HSE06 gives NbIr2 intermetallic (C2/m, no. 12) a mean density of states in a window of roughly ±0.2 eV centred on EF of 0.659 states/eV per atom.

vdW-DF2 gives GeAs2Te4 (R3m, no. 160) (R3m ordering, 20% unlike pairs) (remark: doubtful: it includes the strain energy of another functional's geometry) an energy measured from that of the R-3m ordering with an unlike-pair fraction of 40% of -15.53 meV/atom.

PET-OMat-S (machine-learned potential) predicts that Sr2MnMoO6 (I4/m) has a lowest ω_opt(Γ) (< 0 if imaginary) of -43.58 cm-1.

PBEsol gives wolframite-type MoMnO4 (P2/c, no. 13) a mean atomic volume of 10.9 A^3/atom. As measured, MoMnO4 (C2/m) has a volume of 14.23 Å³/atom (diffraction).

MACE-MPA-0 (machine-learned potential) gives Fe6PtPd intermetallic (C2/m, no. 12) (C2/m site ordering) (remark: doubtful: the cells may differ in a second way, such as a distortion that only some of them made, so their differences needn't come from the stated change) a total energy with respect to the P4/mmm-ordered phase of -0.863 meV/atom.

WC gives corundum-type Ga2O3 (shear strain of +2.25% between the [11-20] and [1-100] directions) a calculated lowest direct band-gap energy E_dir of 2.891 eV. As measured, unstrained Ga2O3 (corundum, R-3c) has a smallest direct gap of 5.32 eV.

OFR2 gives NiAu2CuIn2 (P3m1) a calculated electronic band gap of 0.00 eV.

EV93 gives AlGa2N2Sb (P63mc, no. 186) (at 1 GPa) (remark: doubtful) a mean density of states in a window of roughly ±0.4 eV centred on EF of 0.197 states/eV per atom.